Calculated properties

Sr3SnTe4 (I4/mmm) | r2SCAN | ΔE_f: -1.6 eV atom⁻¹
RbSrBr3 (Pnma) | r2SCAN | ΔE_f: -2.3 eV atom⁻¹
LiRhS2 (P-3m1) | r2SCAN | theoretical density: 4.58 g/cm^3 | energy above the lowest-energy combination of other phases: -13 meV atom⁻¹
Hg3GeF6 (C2/m) | an independent-particle absorption spectrum (r²SCAN, shifted to HSE06's gap) | ε_∞ (IPA): 3.97 | calculated absorption onset offset E_onset − E_g: 0.31 eV
PdSb2 (Fm-3m) | PBEsol | mean atomic volume: 23 Å³/atom; vs measured: PdSb2 (Pa-3): volume = 22.51 Å³/atom (diffraction)
Cs2AgAlF6 (R-3m) | r²SCAN+rVV10 | mean atomic volume: 17 Å³/atom
ThRu (Cmcm) | rev-vdW-DF2 | mean atomic volume: 22 Å³/atom
La2AsO4(N3) (P-1) | r²SCAN+rVV10 (remark: without LO-TO splitting) | highest-frequency Γ mode without LO–TO splitting: 2180 cm-1